DFT results

Q: What does PBE0@PBE give for ordered Sb₂Se₁.₅Te₁.₅ (C2/m) (remark: doubtful: the gap is so narrow that the bands may be crossed or inverted)?
A: The calculated band gap is 0.09 eV.
Experiment gives Sb2Se1.5Te1.5 (alloy) an optical gap of 0.09 eV (optical properties).

Task: estimate the DFT (PBE) result for TlKBr₂ (P3̄m1).
Answer: calculated band gap 3.17 eV

Task: estimate the hybrid DFT (HSE06) result for the (100) surface of ordered In₀.₄Al₀.₆P (Imm2) (film thickness 4.0 Å).
Answer: calculated band gap 2.74 eV

Q: What does PBE0@PBE give for the (110) surface of SnHfO4 (I41md) (7.3 Å film)?
A: The calculated band gap is 4.77 eV.

Q: What does PBE0@PBE give for GaAgCs₂F₆ (Fm3̄m)?
A: The calculated band gap is 5.55 eV.

Q: What does HSE06@PBE give for the (010) surface of MoHfO₅ (Cm) (film thickness 7.7 Å) (remark: doubtful: the cells may differ in a second way, such as a distortion that only some of them made, so their differences needn't come from the stated change)?
A: The calculated band gap is 3.85 eV.

Task: estimate the DFT (PBEsol) result for the (110) surface of Heusler AlRu₂Ti (Fm3̄m) (film thickness 8.5 Å).
Answer: calculated band gap 0.00 eV

Q: What does HSE06@PBE give for 4H-ZnS?
A: The calculated band gap is 3.18 eV.
As measured, it has a band gap of 3.85 eV (4H).

Task: estimate the HSE06@PBE result for the (100) surface of HfO₂ (P4₂/nmc) (film thickness 10.7 Å).
Answer: calculated band gap 5.55 eV
As measured, bulk HfO2 (phase not stated) has a band gap of 5.68 eV (approximate value).

Task: estimate the DFT-LDA result for the (001) surface of Cd₃SSe₂ (Immm) (film thickness 17.7 Å).
Answer: calculated band gap 0.00 eV

Q: What does DFT (r2SCAN) give for a two-dimensional crystal of ordered W₀.₅Mo₀.₅Se₂ (Pmma) (3L)?
A: The calculated band gap is 1.08 eV.
In experiments on W0.5Mo0.5Se2 (monolayer, P63/mmc), the optical gap is 1.57 eV (monolayer, 300 K, photoluminescence).

Task: estimate the HSE06@PBE result for BiSbS₂Te (Cm).
Answer: calculated band gap 1.38 eV

Q: What does rev-vdW-DF2 give for Rh₂YGe₂ (I4/mmm)?
A: The calculated band gap is 0.00 eV.

Q: What does HSE06@PBE give for the (110) surface of zinc-blende ZnO (film thickness 6.4 Å)?
A: The calculated band gap is 3.00 eV.
Measurements on bulk ZnO (zinc blende, F-43m) find a band gap of 3.27 eV.

Task: estimate the hybrid DFT (HSE06) result for the (110) surface of LuYN₂ (P4/mmm) (film thickness 9.5 Å).
Answer: calculated band gap 1.14 eV

Task: estimate the DFT (r2SCAN) result for Ge₂N₂O (Cmc2₁).
Answer: calculated band gap 3.39 eV

Q: What does hybrid DFT (HSE06) give for a two-dimensional crystal of HfSe₂?
A: The calculated band gap is 1.13 eV.

Task: estimate the SCAN result for SiGe2C5 (I-42m).
Answer: calculated band gap 1.47 eV

Task: estimate the DFT-LDA result for ordered Sn₀.₅Si₀.₅O₂ (Cmmm).
Answer: calculated band gap 2.11 eV

Q: What does DFT (PBE) give for the (010) surface of Ga2AlAs2Sb (Cm) (8.4 Å film)?
A: The calculated band gap is 0.97 eV.

Task: estimate the HSE06@PBE result for the (001) surface of MgO (film thickness 8.4 Å).
Answer: calculated band gap 5.16 eV
Experiment gives bulk MgO (rock salt, Fm-3m) a band gap of 7.83 eV.

Q: What does HSE06@PBE give for ordered Ba₀.₅Sr₀.₅HfO₃ (P4/mmm)?
A: The calculated band gap is 5.44 eV.

Q: What does HSE06@PBE give for AlGa₂P₂As (P3m1)?
A: The calculated band gap is 2.16 eV.

Task: estimate the DFT-LDA result for a two-dimensional crystal of 3R-WS₂ (5L).
Answer: calculated band gap 0.90 eV
Experiment gives WS2 (R3m) an optical gap of 1.95 eV (film, 1 layer, 295 K, micro-photoluminescence peak).